HfCrNi₆ (Pmm2, orthorhombic); PBEsol+DMFT; calculated bandgap 0.00 eV
Sc₂In₄Te₃S₅ (Pm, monoclinic); rev-vdW-DF2; DOS within ~0.4 eV of EF 0.332 states/eV per atom
UPtSn (P6̄2m, hexagonal); HSE06; DOS within ~0.2 eV of EF 0.379 states/eV per atom; spin polarisation in the vicinity of the Fermi level 62.98 %; maximum spin magnetic moment on a single atom 2.622 Bohr magnetons
LiPbCoH6 (P3m1); PBEsol+DMFT; highest long-lived on-site d-electron moment in the paramagnetic (PM) phase 0.000 Bohr magnetons; maximum equal-time d-shell moment 1.232 Bohr magnetons
Cd₄SnSe₅ (I4/mmm, tetragonal); r2SCAN; formation enthalpy -0.59 eV/atom
Sc₂CoAgAl₄ (Amm2, orthorhombic); SevenNet-0 (machine-learned potential); lowest zone-center optical phonon frequency (negative if imaginary) 62.86 1/cm
YbSe (Pm3̄m, cubic); optB86b-vdW; V/N 22.5 A^3/atom; vs observed: YbSe (Fm-3m): volume 22.67 Å³/atom (diffraction)
Zr₄Se₃S (C2, monoclinic); SCAN+rVV10; formation enthalpy -1.61 eV/atom
SrPb₄Se₄S (Immm, orthorhombic), -3% biaxial strain in the (100) plane; HSE06; calculated smallest direct gap 1.079 eV; total energy per atom referenced to zero strain 17.84 meV/atom; average in-plane stress (σxx + σyy)/2 (tensile > 0) -3.286 GPa
Cu₂ZnGeSe₃Te (Cm, monoclinic), on the lattice of Cu2ZnSnSe3Te; PBEsol; DOS within ~0.2 eV of EF 0.105 states/eV per atom
Cr5Ir (P4/mmm), -3% biaxial strain in the (100) plane, other dimensions held; PET-OMat-S (machine-learned potential); total energy per atom referenced to zero strain 39.16 meV/atom; average in-plane stress (σxx + σyy)/2 (tensile > 0) -18.93 GPa
D022 VPt3 (I4/mmm), spins ferromagnetic; TM; DOS within ~0.4 eV of EF 0.895 states/eV per atom; spin polarisation in the vicinity of the Fermi level 26.10 %; maximum spin magnetic moment on a single atom 0.710 Bohr magnetons; vs observed: VPt3 (phase not stated): ordered moment 1 μB (for V, 1.7 K, atomically ordered)
CH4N2Se (Pmc21), at 1 GPa; DD-r2SCANH; calculated smallest direct gap 5.260 eV
Al₄AsSb₃ (Pmm2, orthorhombic); PBE0 (remark: doubtful: it includes the strain energy of another functional's geometry); configurational energy (I4̄2m ordering taken as zero) 4.254 meV/atom
Sc6MoO12 (R-3); PBEsol; orientationally averaged effective hole mass (harmonic average) 1.085 mₑ; GH 75.82 GPa; Young's modulus E in the Hill approximation 198.8 GPa; elastic stiffness constant C11 261.7 GPa; elastic stiffness constant C12 137.6 GPa
Cs₄Au₂PBi (Amm2, orthorhombic), on the lattice of Cs4Ag2PBi; PBEsol; median energy of optical transitions 2.930 eV
PbGa2Se2Te2 (Cccm); HSE06 (remark: without LO-TO splitting); highest Γ-point phonon frequency 266 1/cm
MgLa2CoCu (P4/mmm); AM05; V/N 24.9 A^3/atom
RbPbBi (P6₃mc, hexagonal); PBEsol; bulk modulus B 19 GPa
ZnGaAlS₄ (I4̄, tetragonal), at 0.5 GPa; r2SCAN; effective mass of electrons 0.29 mₑ
Ti₅Ir (P4/mmm, tetragonal); vdW-DF; DOS within ~0.2 eV of EF 1.259 states/eV per atom
ZrPdSi (P6₃mc, hexagonal); PBEsol; V/N 16.7 A^3/atom
Ce₂AsCl₂I (P4mm, tetragonal), +1% uniaxial strain along [001]; PBEsol; net magnetization 0.30 μB per atom
CuAg₅Sn₂ (Pm, monoclinic); PET-OMat-S (machine-learned potential); formation enthalpy 0.01 eV/atom
In₃Ga₂P₂Sb₃ (C2, monoclinic); GW (G0W0@HSE06); calculated smallest direct gap 0.984 eV
UCo₄In (F4̄3m, cubic); PBEsol; calculated bandgap 0.00 eV
MgZnLa2Al2 (Immm); HSE06; DOS within ~0.2 eV of EF 0.742 states/eV per atom; GH 32.59 GPa; Young's modulus E in the Hill approximation 79.51 GPa; Poisson's ratio (Hill) 0.220; longitudinal wave velocity of the polycrystalline aggregate 4.446 km/s; transverse elastic wave velocity in the polycrystal 2.664 km/s
AlSe₂ (P1, triclinic); r2SCAN; calculated bandgap 1.38 eV
Mn₃CuPtNi₇ (Pmmm, orthorhombic); HSE06; DOS within ~0.4 eV of EF 0.279 states/eV per atom; spin polarisation in the vicinity of the Fermi level -21.03 %; maximum spin magnetic moment on a single atom 4.083 Bohr magnetons
beta-SnS, +2% biaxial strain in the (010) plane, other dimensions held; optB88-vdW; effective mass of electrons 0.24 mₑ; vs observed: unstrained SnS (Pnma): electron mass 0.45 m_e (density-of-states, approximate)
Te (Pm-3m), at 6 GPa; PBEsol+D3(BJ); calculated bandgap 0.00 eV; vs observed: Te (P3121) at ambient pressure: band gap 0.33 eV (0 K)
scheelite-type SrMoO4 (I41/a), at 4 GPa; HSE06; relative change in volume ΔV/V0 -5.053 %